{"compound": "fluorite-type lanthanum dihydride", "space_group": "Fm-3m", "method": "PBE", "volume [Å³ per atom]": 15, "observed": "volume 15.09 Å³/atom (diffraction)"}
{"compound": "PrRu2P2", "space_group": "I4/mmm", "method": "r2SCAN", "volume [Å³ per atom]": 17}
{"compound": "Cs2Cu5Au13", "space_group": "C2/m", "method": "PBE", "volume [Å³ per atom]": 23}
{"compound": "Ag3NbS4", "space_group": "P-43m", "method": "r2SCAN+rVV10", "volume [Å³ per atom]": 27}
{"compound": "1T-hafnium ditelluride", "method": "r2SCAN+rVV10", "volume [Å³ per atom]": 31}
{"compound": "Pa3O4N2Br", "space_group": "R3m", "system": "no spin", "method": "PBE", "volume [Å³ per atom]": 15}
{"compound": "thorium sesquisulfide (Th2S3)", "space_group": "Pnma", "method": "PBE", "volume [Å³ per atom]": 23, "observed": "volume 23.61 Å³/atom (diffraction)"}
{"compound": "Ti2Ta2Al2C5", "space_group": "R-3m", "method": "r2SCAN", "volume [Å³ per atom]": 11}